We ran LDA on cubic antiperovskite Na3OCl ((001) plane strained biaxially by -2%) and found that its atomic volume is 16.3 A^3/atom. When unstrained Na3OCl (Pm-3m) is measured, the volume is 18.18 Å³/atom (diffraction).

We ran PBE on Nb4WCN4 [R3m] and found that its volumetric mass density is 9.556 g/cc, its average nearest-neighbor distance ⟨d_NN⟩ is 2.180 Å, its unit-cell parameter a is 3.140 Å, its cell length c is 38.06 Å and its average distance from the W site to its 6 nearest neighbors is 2.172 Å.